Computed values

Calculations on Li2O (space group P42/mnm) (+0.75% uniaxial strain along [100]) with PBEsol+D3(BJ) yield a computed smallest direct gap of 3.594 eV.
Calculations on orthorhombic Ga2AlN3 (space group No. 44) with HSE yield a computed smallest direct gap of 3.773 eV. When Ga2AlN3 (alloy, P63mc) is measured, the band gap is 4.09 eV (film, photoluminescence peak).
With HSE, we obtain for orthorhombic magnesium orthostannate (Mg2SnO4) (space group No. 36) (at 5 GPa) a computed smallest direct gap of 4.751 eV.
With TASK, we obtain for cubic CsRbKP (space group No. 216) a computed smallest direct gap of 2.876 eV.
Calculations on triclinic HgSc2SeTe3 (space group No. 1) (on the lattice of HgAl2SeTe3) with HSE yield a computed smallest direct gap of 2.186 eV.
With HSE, we obtain for rhombohedral AuGaSe2 (space group No. 166) a computed smallest direct gap of 1.169 eV.
With HISS, we obtain for orthorhombic Cu2GeS2Se (space group No. 44) (+1% biaxial strain in the (001) plane) (remark: doubtful) a computed smallest direct gap of 1.186 eV.
With optB88-vdW, we obtain for trigonal LaCoPoO6 (space group No. 149) a computed smallest direct gap of 0.589 eV.
Calculations on BaNiO3 (space group P63mc) (+3% uniaxial strain along [11-20], other dimensions held) with HISS yield a computed smallest direct gap of 3.801 eV.
Calculations on Rh2O3(II)-type gallium oxide (+1% biaxial strain in the (010) plane) with GGA-PBEsol yield a computed smallest direct gap of 2.523 eV. Measurements on unstrained Ga2O3 (β, C2/m) find a smallest direct gap of 4.9 eV (ARPES).
With HSE, we obtain for cubic Rb2LiYCl6 (space group No. 225) a computed smallest direct gap of 6.441 eV.
Calculations on CdZn3Hg2S5Se (space group Cm) with HSE yield a computed smallest direct gap of 1.397 eV.
With LDA (VWN), we obtain for tetragonal RbCl2F (space group No. 123) (+0.5% uniaxial strain along [100]) a computed smallest direct gap of 2.413 eV.
With vdW-DF3-opt2, we obtain for rhombohedral Ca2AuO2Br (space group No. 166) a computed smallest direct gap of 2.867 eV.
With LDA, we obtain for orthorhombic Al2BP3 (space group No. 44) (+0.75% biaxial strain in the (001) plane) a computed smallest direct gap of 0.966 eV.
With mBJ, we obtain for orthorhombic SnGe2SiO8 (space group No. 65) a computed smallest direct gap of 3.752 eV.
With MGGAC, we obtain for RbBrF2 (space group P63/mmc) (-1% biaxial strain in the (0001) plane) a computed smallest direct gap of 4.078 eV.
With r²SCAN, we obtain for Mg2CdZnO4 (space group Cm) (+0.5% biaxial strain in the (001) plane) a computed smallest direct gap of 1.894 eV.
With HSE, we obtain for wurtzite beryllium oxide (-2.25% uniaxial strain along [0001], other dimensions held) a computed smallest direct gap of 9.700 eV. Experimentally, unstrained BeO (wurtzite, P63mc) has a band gap of 10.6 eV.
Calculations on orthorhombic KNa2AuO2 (space group No. 58) with r²SCAN yield a computed smallest direct gap of 2.607 eV.
Calculations on MgSnN2 (space group I41/amd) with HSE yield a computed smallest direct gap of 3.213 eV, a hole mass (harmonic mean over directions) of 0.814 m_e, a shear modulus (Hill average) of 135.8 GPa, a Young's modulus (Hill average) of 324.3 GPa, an elastic constant C11 of 318.8 GPa and an elastic constant C12 of 113.3 GPa. When MgSnN2 (alloy, Fm-3m) is measured, the band gap is 2.3 eV.
Calculations on orthorhombic dicopper tin trisulfide (Cu2SnS3) (space group No. 44) (+2% biaxial strain in the (001) plane, other dimensions held) with HISS (remark: doubtful) yield a computed smallest direct gap of 1.068 eV.
Calculations on trigonal MgCdZn2Te4 (space group No. 156) with B3PW91 yield a computed smallest direct gap of 2.111 eV.
Calculations on tetragonal In4GeSb2Se (space group No. 121) with HSE yield a computed smallest direct gap of 0.227 eV.